Computed values

* C10H12N2O8S2 (space group P-1, No. 2), under an applied pressure of 1 GPa: r2SCANh computed lowest direct bandgap 4.927 eV
* SnSi3O8 (space group C2, No. 5): HSE06@PBE computed lowest direct bandgap 5.426 eV
* Ca2ScTaO6 (space group P4/mmm), on the lattice of Sr2ScTaO6: PBEsol0 computed lowest direct bandgap 4.128 eV
* SnTe (space group F-43m): HSE06 computed lowest direct bandgap 1.144 eV, median of the energy distribution of optical transitions 3.322 eV [experimental value: SnTe (rock-salt, Fm-3m): band gap 0.3 eV (0 K, direct)]
* AlBiO3 (aluminum bismuth oxide) (space group C2/m, No. 12), +2% biaxial strain parallel to (001): PBE0 computed lowest direct bandgap 4.889 eV, median of the energy distribution of optical transitions 8.636 eV
* GaBrF (space group P-1, No. 2): evGW0@PBEsol computed lowest direct bandgap 4.733 eV
* BAl4P4As (space group I-4, No. 82): HSE06 computed lowest direct bandgap 2.499 eV, m_h* (harmonic average over directions) 0.320 m_0
* Cu4SiGeS6 (space group P1, No. 1): evGW0@r2SCAN computed lowest direct bandgap 1.270 eV
* La4Ti3O12 (lanthanum titanium oxide) (space group R-3, No. 148): TM computed lowest direct bandgap 3.029 eV [experimental value: band gap 3.9 eV (powder, diffuse reflectance)]
* baddeleyite titania, +3% axial strain in the [010] direction: LDA computed lowest direct bandgap 2.332 eV [experimental value: unstrained TiO2 (anatase, I41/amd): smallest direct gap 3.5 eV]
* SiSn (space group P4_122, No. 91), [100], [001] shear strain component = +1.8%: HSE12s computed lowest direct bandgap 0.361 eV
* CaLiP (space group P63/mmc): LDA computed lowest direct bandgap 1.333 eV
* ZnTl3AsSe4 (space group P1, No. 1), -1% biaxial strain parallel to (001): PBEsol+D3(BJ) (remark: doubtful: the gap is so narrow that the bands may be crossed or inverted) computed lowest direct bandgap 0.181 eV
* NaHCl2 (space group Pnnm, No. 58): PBEsol computed lowest direct bandgap 5.541 eV
* Ta3NbO10 (tantalum niobium oxide) (space group P1, No. 1), -1.5% axial strain in the [100] direction: HSE06 computed lowest direct bandgap 4.615 eV
* KScSSe (space group R3m, No. 160): HSE06 computed lowest direct bandgap 3.296 eV